First-principles data

With M05-2X, we obtain for Zn5HgSSe5 (space group R3) a calculated smallest direct gap of 4.478 eV.
Calculations on MgAs2O6 (space group P-31m) with r2SCAN yield an atomic volume of 9.9 A^3/atom.
Calculations on Cd3PbS3Se (space group P4/mmm) with PBEsol yield a density of states N(E) averaged over approximately EF ± 0.2 eV of 0.147 states/eV per atom.
With MACE-MPA-0 (machine-learned potential), we obtain for Sr2UCu2S5 (space group C2/m) (uniaxial [001] strain of +2%) an atomic volume of 22.1 A^3/atom.
With PBEsol, we obtain for rhombohedral BiAlO3 ((10-10)-plane biaxial strain: +1%) a calculated smallest direct gap of 2.820 eV.
Calculations on C28H16S2 (space group P21/c) (at 6 GPa) with PET-OMAD-S+D3(BJ) (machine-learned potential) yield an atomic volume of 7.7 A^3/atom. As measured, C28H16S2 (P21/c) at ambient pressure has a volume of 10.14 Å³/atom (113 K, diffraction).
Calculations on BaRhO6Br (space group P312) with HSE06 yield a ΔEf of -0.82 eV/atom.
Calculations on Ti3AuIn2 (space group P4/mmm) ((001)-plane biaxial strain: -3%) with PET-OMat-S (machine-learned potential) yield an energy relative to the unstrained structure of 17.61 meV/atom and a direction-averaged in-plane stress σip (positive for tension) of -5.268 GPa.
Calculations on AgCu2MnSe4 (space group P1) with MACE-MPA-0 (machine-learned potential) yield a transverse sound velocity vt of the polycrystalline aggregate of 1.488 km/s and an elastic Debye temperature θD of 176.0 K.
Calculations on CrFe2Ni9 (space group P4/mmm) with MACE-MPA-0 (machine-learned potential) yield a ΔEf of -0.06 eV/atom.
With PBEsol, we obtain for Li3SbO4 (space group C2/m) a polycrystalline shear modulus in the Voigt-Reuss-Hill approximation of 40.07 GPa, a Hill Young's modulus EH of 104.4 GPa, a Poisson's ratio (Voigt–Reuss–Hill average) of 0.303, a vL (polycrystal) of 5.636 km/s and a transverse sound velocity vt of the polycrystalline aggregate of 2.998 km/s.
Calculations on MgNi2O3 (space group Immm) with PBEsol+DMFT yield a largest screened d-shell local moment in the paramagnetic phase of 1.885 Bohr magnetons and a largest instantaneous d-shell magnetic moment of 1.913 Bohr magnetons.
Calculations on Co7Cu (space group Fm-3m) with r2SCAN yield an atomic volume of 10.9 A^3/atom.
With SevenNet-l3i5 (machine-learned potential), we obtain for MoGaOF2 (space group P4/mmm) an atomic volume of 15.7 A^3/atom.
With PBEsol, we obtain for B5PN2Sb2 (space group Imm2) an atomic volume of 11.3 A^3/atom.
Calculations on Mn2Ni2Al7 (space group C2/m) with PET-OMat-S (machine-learned potential) yield a polycrystalline shear modulus in the Voigt-Reuss-Hill approximation of 71.58 GPa, a Hill Young's modulus EH of 181.8 GPa, a Poisson's ratio (Voigt–Reuss–Hill average) of 0.270, a vL (polycrystal) of 7.023 km/s, a transverse sound velocity vt of the polycrystalline aggregate of 3.944 km/s and an elastic Debye temperature θD of 546.7 K.
Calculations on YOI (space group R-3m) ((0001)-plane biaxial strain: +1.2%) with HSE06+D3(BJ) yield a calculated smallest direct gap of 3.474 eV.
Calculations on C4Cl3CoO4Ge (space group R3) with DD-RSH-CAM yield a calculated smallest direct gap of 7.309 eV.
With GW (G₀W₀@PBEsol), we obtain for a sheet of Ge2Bi2Se5 a calculated smallest direct gap of 1.001 eV.
Calculations on Sc3IrRhGe (space group I4/mmm) with PET-MAD-S 1.6 (machine-learned potential) (remark: doubtful: it relaxed to a cell whose proportions differ from the given one's by over 8%) yield a c44 of 52.38 GPa, a Poisson's ratio (Voigt–Reuss–Hill average) of 0.398, a vL (polycrystal) of 4.450 km/s, a transverse sound velocity vt of the polycrystalline aggregate of 1.832 km/s and an elastic Debye temperature θD of 238.4 K.
Calculations on ZrTiSe4 (space group P2/m) (uniaxial [010] strain of -3%) with r2SCAN+D3(BJ) yield a lattice parameter a of 6.127 Å, a lattice parameter b of 3.559 Å, a cell length c of 6.397 Å, a mass density of 5.416 g/cm3, an average nearest-neighbor distance ⟨dNN⟩ of 2.580 Å and a shortest Se nearest-neighbour distance of 2.555 Å.
With PBEsol, we obtain for Na2CuSbS4 (space group Amm2) ((001)-plane biaxial strain: -1.5%) an atomic volume of 24.6 A^3/atom.
Calculations on TaNbN2 (space group Pmm2) (Pmm2 chemical order, 25% hetero-pairs) with PBEsol yield an atomic volume of 11.2 A^3/atom.
With HSE06, we obtain for TaIrNi2 (space group P4/mmm) an elastic Debye temperature θD of 410.2 K.
With HSE06, we obtain for Cs2TeCl2Br4 (space group I4/mmm) a ΔEf of -1.26 eV/atom.
Calculations on β-quartz SiO2 (uniaxial [0001] strain of +1.6%) with r2SCAN yield an energy relative to the unstrained structure of 1.131 meV/atom and a longitudinal stress in uniaxial tension (+) or compression (−) of 1.754 GPa.
Calculations on R-Nb2O5 (space group C2/m) with GW (G₀W₀@r2SCAN) yield a calculated bandgap of 3.59 eV. In experiments on Nb2O5 (phase not stated), the band gap is 3.48 eV.
With MACE-MPA-0 (machine-learned potential), we obtain for Na6CdSn2 (space group C2/m) a polycrystalline shear modulus in the Voigt-Reuss-Hill approximation of 6.57 GPa, a Hill Young's modulus EH of 17.44 GPa, a Poisson's ratio (Voigt–Reuss–Hill average) of 0.328, a vL (polycrystal) of 2.906 km/s, a transverse sound velocity vt of the polycrystalline aggregate of 1.470 km/s and an elastic Debye temperature θD of 158.6 K.
Calculations on C10H6Br2AgI4N2 (space group P-1) (under 2 GPa pressure) with rVV10 yield an atomic volume of 16.2 A^3/atom.
With PET-MAD-S 1.6 (machine-learned potential), we obtain for Ga5AlP2Sb4 (space group C2) an elastic Debye temperature θD of 299.1 K.
Calculations on SrRhBr6 (space group R-3m) with SevenNet-0 (machine-learned potential) yield a polycrystalline shear modulus in the Voigt-Reuss-Hill approximation of 4.05 GPa, a Hill Young's modulus EH of 10.98 GPa, a c11 of 13.19 GPa, a c12 of 7.50 GPa, a c13 of 14.72 GPa and a c33 of 43.11 GPa.
Calculations on InGe2Te3 (space group Immm) ((001)-plane biaxial strain: +3%) with HISS+SOC yield a density of states N(E) averaged over approximately EF ± 0.2 eV of 0.341 states/eV per atom.